Calculated properties

orthorhombic PtNiSi2 (No. 26); PBEsol; formation energy per atom: -0.7 eV atom⁻¹
rhombohedral antimony(0001) surface (No. 166), 14.7 Å thin film; LDA; DOS near EF (about ±0.2 eV): 0.119 states/eV per atom
ZrSe2 (Pca21); PBEsol; calculated Eg (direct): 0.721 eV [measured: ZrSe2 (P-3m1): smallest direct gap = 1.61 eV]
rhombohedral HgSnCO(11-20) surface (No. 160), 3.6 Å thin film; PBE; ionization potential (IP): 5.2 eV